DFT results

Crystal  Space group  System  Functional  Remark  Result  expt.
Nb2AlC MAX phase  #194  uniaxial strain ε = +2.4% along [0001]  DFT (PBEsol)  -  cell volume per atom 14.5 Å3/atom  -
TaPt2Al intermetallic  #123  -  r2SCAN meta-GGA  -  B0 233 GPa  -
alpha-tin  #227  under biaxial strain of +1% in the (001) plane  DFT (PBEsol)  -  density of states N(E) averaged over approximately EF ± 0.2 eV 0.075 states/eV per atom; Hill-averaged shear modulus GH 21.67 GPa; VRH Young's modulus 55.14 GPa; Poisson's ratio (Voigt–Reuss–Hill average) 0.273; longitudinal wave speed cL in a polycrystal 3.515 km/s; transverse wave speed cT in a polycrystalline solid 1.965 km/s  unstrained Sn (I41/amd): Poisson's ratio 0.36, transverse speed of sound 1670 m/s (298 K, rolled); unstrained Sn (phase not stated): longitudinal speed of sound 3.32 km/s (plate (bulk) velocity); unstrained Sn (β, I41/amd): Young's modulus 50 GPa (298 K); unstrained Sn (β-Sn (white), I41/amd): shear modulus 19.9 GPa
hexagonal close-packed rhenium  -  -  DFT (PBEsol)  doubtful  density of states N(E) averaged over approximately EF ± 0.2 eV 0.843 states/eV per atom  -
potassium palladium carbide (K2PdC2)  #164  -  HSE06@PBE  -  computed smallest direct gap 2.331 eV  smallest direct gap 2.55 eV (powder, diffuse reflectance)
silicon carbide (SiC)  #156  under biaxial strain of +1.5% in the (0001) plane  PBE0@PBE  -  computed smallest direct gap 4.037 eV  unstrained SiC (cubic, F-43m): smallest direct gap 6.0 eV (300 K)
IrCu2Al3 intermetallic  #123  -  DFT (PBEsol)  without LO-TO splitting  highest Γ-point phonon frequency 381 1/cm  -
zinc-blende BeS  F-43m  +3% uniaxial strain along [111], other dimensions held  DFT (PBE)  -  strain-induced change in total energy 7.367 meV/atom; σ_uniaxial (tensile > 0) 5.618 GPa  -
ThCr2Si2-type ScCo2Si2  -  -  SCAN  -  computed electronic band gap 0.00 eV  -
CuY  Pm-3m  -  DFT (PBEsol)  -  electron-phonon coupling constant λ 0.378; electron MFP at room temperature 6.745 nm  -
TaMo2  I4/mmm  -  PET-OMAD-S (machine-learned potential)  -  cell volume per atom 16.0 Å3/atom  -
Cu3Sn intermetallic  #221  -  DFT (PBE)  -  cell volume per atom 14.6 Å3/atom  Cu3Sn (Cmcm): volume 14.29 Å³/atom (293 K, diffraction)
ordered NaInSe1.5S0.5  #8  -  DFT (PBEsol)  doubtful  CBM effective mass 0.35 m0  -
cubic BAs  F-43m  -  PBEsol on HSE06 bands+SOC  -  300 K electron mobility averaged over x, y and z 1348 cm²/Vs; one-third of the trace of the hole mobility tensor at room temperature 2142 cm²/Vs  -
indium monotelluride (InTe)  #225  at 6 GPa  PET-OMAD-S (machine-learned potential)  -  B0 78 GPa  InTe (6-coordinate, Fm-3m) at ambient pressure: bulk modulus 69.7 GPa
tetragonal lanthanum dicarbide  #139  uniaxially strained by +2% along [110], zero transverse strain  DFT (PBEsol)  -  average nearest-neighbor distance ⟨dNN⟩ 1.735 Å; shortest La nearest-neighbour distance 2.617 Å; maximum first-shell bond length around lanthanum 2.880 Å  -
cubic zinc telluride  -  at 1 GPa  DFT (PBEsol)  -  mh* (harmonic average over directions) 0.187 m0; Hill-averaged shear modulus GH 24.54 GPa; VRH Young's modulus 64.16 GPa; C11 76.37 GPa; C12 45.00 GPa  ZnTe (F-43m) at ambient pressure: hole mass 0.6 m_e (300 K), shear modulus 23.4 GPa, Young's modulus 60 GPa (polycrystal, 298 K), C11 71.3 GPa (300 K); ZnTe (cubic, F-43m) at ambient pressure: C12 40.9 GPa
CdCl2-type CdBr2  R-3m  -  rev-vdW-DF2  -  cell volume per atom 29.1 Å3/atom  -
CsCl-type ruthenium aluminide  -  uniaxial strain ε = -1.6% along [110]  SevenNet-l3i5 (machine-learned potential)  -  cell volume per atom 13.5 Å3/atom  unstrained RuAl (Pm-3m): volume 13.39 Å³/atom (diffraction)
rutile magnesium fluoride  -  uniaxial strain ε = -2% along [001]  DFT (PBE)  -  CBM effective mass 0.53 m0  -
CuAu-I Ga0.5Al0.5As  -  uniaxial strain ε = -1.2% along [001]  HSE06@PBE  -  computed smallest direct gap 1.793 eV  -
VMoN  I41md  -  r2SCAN meta-GGA  -  ρ0 × λ (∥ c) 15.00 10⁻¹⁶ Ω m²  -
ordered In0.5Ga0.5N  #115  -  DFT (PBEsol)  -  cell volume per atom 13.3 Å3/atom  -
body-centered cubic tungsten  -  under biaxial strain of -2% in the (001) plane  DFT-LDA  -  density of states N(E) averaged over approximately EF ± 0.2 eV 0.479 states/eV per atom; average electron speed at the Fermi level 8.518 10⁵ m/s; direction-averaged Drude plasma frequency 8.301 eV; intraband plasma frequency ωp (E ∥ ab) 8.369 eV; ħω_p,c 8.164 eV; ⟨ρλ⟩ (orientational average) 7.066 10⁻¹⁶ Ω m²  W (Im-3m): product of resistivity and mean free path 10.1 10⁻¹⁶ Ω m² (film, by Fuchs' model, Fuchs-Sondheimer fit of resistivity against thickness); unstrained W (Im-3m): plasma energy 6.4 eV, plasma energy 6.41 eV (Drude fit by eye to infrared optical constants)